Simulation summary

rutile-type silicon dioxide by r²SCAN -> volume 7.8 Å^3/atom [lab value: volume = 7.79 Å³/atom (diffraction)]
PdP4F12 (I-43m), (110) surface by r2SCAN+rVV10 -> specific surface energy 0.10 J m-2